Q: What does DFT (LDA) give for TiPt2S5Se (P3m1) (remark: doubtful: it includes the strain energy of another functional's geometry)?
A: The ΔE$_{f}$ is -0.78 eV per atom.

Q: What does optB88-vdW give for SrIn$_{2}$Ag$_{3}$ (P6/mmm, no. 191) (remark: doubtful: it includes the strain energy of another functional's geometry)?
A: The ΔE$_{f}$ is -0.21 eV per atom.

Task: estimate the DFT-r2SCAN result for Mg$_{2}$La$_{3}$In (P4/mmm, no. 123).
Answer: ΔE$_{f}$ -0.29 eV per atom

Task: estimate the DFT (LDA) result for TaAlAg$_{4}$ (F$\bar{4}$3m, no. 216) (remark: doubtful: it includes the strain energy of another functional's geometry).
Answer: ΔE$_{f}$ 0.49 eV per atom

Task: estimate the PET-OMAD-S (machine-learned potential) result for BaSrCd$_{4}$N$_{4}$ (C2/m, no. 12).
Answer: ΔE$_{f}$ -0.04 eV per atom

Task: estimate the DFT-PBEsol result for Ba$_{2}$HgO$_{3}$ (R$\bar{3}$m, no. 166).
Answer: ΔE$_{f}$ -2.00 eV per atom

Task: estimate the rSCAN result for Cs2SnCl2Br2 (I4/mmm) (remark: doubtful: it includes the strain energy of another functional's geometry).
Answer: ΔE$_{f}$ -1.72 eV per atom

Q: What does rMS-RPBEl give for Sb$_{2}$Al$_{2}$N$_{3}$P (P3m1, no. 156)?
A: The ΔE$_{f}$ is -0.19 eV per atom.

Task: estimate the N12 result for Ca$_{2}$PdCuAl$_{4}$ (Amm2, no. 38).
Answer: ΔE$_{f}$ -0.47 eV per atom

Q: What does RPA@r2SCAN give for HfH$_{2}$SeS (C2/m, no. 12)?
A: The ΔE$_{f}$ is -0.97 eV per atom.

Q: What does DFT-HSE06 give for Au$_{5}$Al$_{3}$ (Cmmm, no. 65)?
A: The ΔE$_{f}$ is -0.27 eV per atom.

Q: What does DFT (LDA) give for L10 PdCu?
A: The ΔE$_{f}$ is -0.11 eV per atom.
In experiments on PdCu (Pm-3m), the formation enthalpy is -25.3 kJ/mol, or -0.131 eV/atom.

Task: estimate the DFT (LDA) result for SrAl$_{2}$SnO$_{6}$ (R3, no. 146) (remark: doubtful: it includes the strain energy of another functional's geometry).
Answer: ΔE$_{f}$ -2.91 eV per atom

Q: What does DFT-r2SCAN give for CaPd2Zn2 (I4/mmm)?
A: The ΔE$_{f}$ is -0.56 eV per atom.

Task: estimate the r2SCAN+rVV10 result for TiRh$_{2}$Li (P4/mmm, no. 123).
Answer: ΔE$_{f}$ -0.65 eV per atom

Task: estimate the DFT-r2SCAN result for NbTaCr (Imma, no. 74).
Answer: ΔE$_{f}$ 0.14 eV per atom